We ran r²SCAN on LiAg₃Bi₄Zr₂O₈Se₄ (C222, No. 21) and found that its cell volume per atom is 16 Å³ per atom.

When SnPt₃S₂Se₆ (Pm, No. 6) is calculated with rVV10, the cell volume per atom is 23 Å³ per atom.

We ran r²SCAN+D3(BJ) on K2CdSnS4 (I-42m) and found that its cell volume per atom is 25 Å³ per atom.

We ran HSE06 on FrRbCu2Te2 (Cm) and found that its cell volume per atom is 36 Å³ per atom.

When NbB (Cmcm) is measured, the volume is 11.39 Å³/atom (diffraction). We ran PET-OMat-S (machine-learned potential) on CrB-type NbB and found that its cell volume per atom is 12 Å³ per atom.

When SrWO4 (I41/amd) is calculated with MACE-MPA-0 (machine-learned potential), the cell volume per atom is 18 Å³ per atom.

We ran GGA-PBEsol on Nb₂AlW₁₂ (I4/m, No. 87) and found that its cell volume per atom is 16 Å³ per atom.

We ran r²SCAN+rVV10 on Sr₄Ag₃AuBi₄ (P4̄3m, No. 215) and found that its cell volume per atom is 30 Å³ per atom.

We ran LDA on Mg4RhAg3 (P4/mmm) and found that its cell volume per atom is 16 Å³ per atom.

We ran SevenNet-l3i5 (machine-learned potential) on Ba₂Ag₂ZnO₂Se₂ (I4/mmm, No. 139) and found that its cell volume per atom is 21 Å³ per atom.

Measurements on CrPS4 (C2) find a volume of 20.16 Å³/atom (diffraction). We ran rev-vdW-DF2 on CrPS₄ (C2/m, No. 12) and found that its cell volume per atom is 20 Å³ per atom.

When Fe₄Pt₅ (I4/mmm, No. 139) is calculated with EAM (force field), the cell volume per atom is 13 Å³ per atom.

We ran r²SCAN on CaMgRu2O6 (P312) (remark: not the ground state; doubtful) and found that its cell volume per atom is 12 Å³ per atom.

We ran MACE-MPA-0 (machine-learned potential) on Ca3MgO4 (Cmmm) and found that its cell volume per atom is 13 Å³ per atom.

We ran GGA-PBEsol on YTaN₂O (Pmc2₁, No. 26) and found that its cell volume per atom is 12 Å³ per atom.

When NbW₄ (C2/m, No. 12) is calculated with PET-OMat-S (machine-learned potential), the cell volume per atom is 17 Å³ per atom.

We ran HSE06 on ordered AlP₀.₆₂₅As₀.₃₇₅ (Pm, No. 6) and found that its cell volume per atom is 21 Å³ per atom.

When ordered Hf₀.₅Ti₀.₅Ag₅ (I4/mmm, No. 139) is calculated with r²SCAN+SOC, the cell volume per atom is 18 Å³ per atom.

We ran HSE06 on Cu4Ge2SeS5 (P1) and found that its cell volume per atom is 19 Å³ per atom.

When MgPtCuIn (F4̄3m, No. 216) is calculated with r²SCAN, the cell volume per atom is 16 Å³ per atom.

We ran GGA-PBEsol on ordered Hf₀.₅Ti₀.₅Ir₂Zn (I4̄m2, No. 119) and found that its cell volume per atom is 15 Å³ per atom.

We ran GGA-PBEsol on ZrTa₂Ge₆ (C222, No. 21) and found that its cell volume per atom is 16 Å³ per atom.

We ran GGA-PBEsol on Zr₃CP (Cmcm, No. 63) and found that its cell volume per atom is 16 Å³ per atom.

When Hf₂TiN₂O₃ (Amm2, No. 38) is calculated with MACE-MPA-0+D3(BJ) (machine-learned potential), the cell volume per atom is 13 Å³ per atom.